compound & space group & system & measured & method & computed band gap [eV] \\
\hline
WMo3S2Se6 & P-6m2 & - & - & HSEsol & 0.88 \\
cooperite (platinum(II) sulfide) & - & - & optical gap 0.8 eV (tetragonal, B17, polycrystal) & GW (G0W0 from PBE) & 1.09 \\
tetragonal RuSi$_{2}$ & P4/mmm, #123 & - & - & HSEsol & 0.00 \\
α-selenium dioxide & - & - & - & DD-RSH-CAM & 6.38 \\
monoclinic Ag$_{2}$VPO$_{6}$ & C2/m, #12 & biaxially strained by +2% in the (100) plane & - & GLLB-SC & 3.41 \\
monoclinic C$_{4}$H$_{10}$N$_{4}$O$_{2}$ & P2$_{1}$/c, #14 & sheared by +5.4% between the [010] and [001] axes & - & MGGAC & 5.01 \\
rhombohedral Ca$_{4}$ZnS$_{5}$ & R$\bar{3}$m, #166 & - & - & HSE06 & 3.43 \\
ScAs & P63/mmc & - & ScAs (Fm-3m): band gap 0 eV (metallic, no gap) & LDA & 0.00 \\
rhombohedral silver gallium sulfide & R$\bar{3}$m, #166 & sheared by +1.5% between the [11$\bar{2}$0] and [1$\bar{1}$00] axes & unstrained AgGaS2 (I-42d): band gap 2.62 eV (298 K) & GW (G0W0 from r²SCAN) & 1.79 \\
orthorhombic Ta$_{3}$W$_{3}$Mo$_{2}$ & Immm, #71 & uniaxial strain ∥ [001]: -1.2% & - & HISS & 0.00 \\
trigonal Sn$_{3}$Br$_{4}$I$_{2}$ & P$\bar{3}$m1, #164 & - & - & HSE06 & 2.62 \\
cubic Rh$_{7}$Ag & Fm$\bar{3}$m, #225 & - & - & r2SCAN & 0.00 \\
tetragonal Ru$_{2}$ZnGa & I4/mmm, #139 & keeping the Fe$_{2}$ZnGa lattice & - & HISS & 0.00 \\
orthorhombic Re$_{5}$Si & Cmmm, #65 & keeping the Re$_{5}$Ga lattice & - & MS-B86bl & 0.00 \\
triclinic C$_{24}$H$_{15}$F$_{6}$O$_{8}$BiS$_{8}$ & P$\bar{1}$, #2 & - & - & revM06 & 2.08 \\
tetragonal Rb$_{2}$O$_{8}$IBr & I$\bar{4}$m2, #119 & keeping the Cs$_{2}$O$_{8}$IBr lattice & - & LDA & 2.63 \\
cubic Au$_{2}$CuSn & Fm$\bar{3}$m, #225 & P = 4 GPa & - & HSE06 & 0.00 \\
monoclinic ordered CdSe$_{0.6}$Te$_{0.4}$ & C2/m, #12 & P = 1.5 GPa & CdSe0.6Te0.4 (hexagonal, P63mc): band gap 1.55 eV (film, optical absorption) & mTASK & 0.00 \\
Cs4ZnCdSb2H2 & Pm & +1% uniaxial strain along [001] & - & r2SCAN & 1.55 \\
monoclinic C$_{3}$H$_{6}$MoN$_{2}$O$_{6}$ & P2$_{1}$/m, #11 & P = 4.5 GPa & - & GW (G0W0 from r²SCAN) & 4.94 \\
Al5P4Sb & R3m & -0.75% uniaxial strain along [0001] & - & HSE06 & 0.60 \\
WSb4 & C2/c & - & - & HSE06 & 0.00 \\
orthorhombic CdZn$_{4}$S$_{2}$Se$_{3}$ & Imm2, #44 & - & - & r²SCAN0 & 3.28 \\
tetragonal Sr$_{2}$TaNbN$_{2}$O$_{4}$ & P4bm, #100 & - & - & HSE06 & 2.59 \\
monoclinic Cd$_{3}$S$_{2}$Te & Cm, #8 & biaxially strained by +4.5% in the (001) plane & - & HSE06 & 1.38 \\
rhombohedral In$_{6}$WO$_{12}$ & R$\bar{3}$, #148 & - & - & PBE0@PBE & 4.33 \\
orthorhombic In$_{3}$S$_{4}$ & Cmmm, #65 & uniaxial strain ∥ [010]: -2% & - & r2SCAN & 0.00 \\
monoclinic TiSn$_{2}$S$_{4}$Se$_{2}$ & Cm, #8 & keeping the ZrSn$_{2}$S$_{4}$Se$_{2}$ lattice & - & HSE06+D3 & 0.98 \\
rhombohedral Nb$_{2}$Co$_{3}$Ag$_{2}$ & R3m, #160 & - & - & r2SCAN & 0.00 \\
hexagonal LaZnGa & P6$_{3}$/mmc, #194 & - & - & HSE06 & 0.00 \\
α-TeVO$_{4}$ & - & +1.5% biaxial (100) strain at constant perpendicular cell length & - & HSEsol & 2.48 \\
orthorhombic TaTiNb$_{5}$Pd & Immm, #71 & uniaxial strain ∥ [100]: -1.2% & - & r2SCAN & 0.00 \\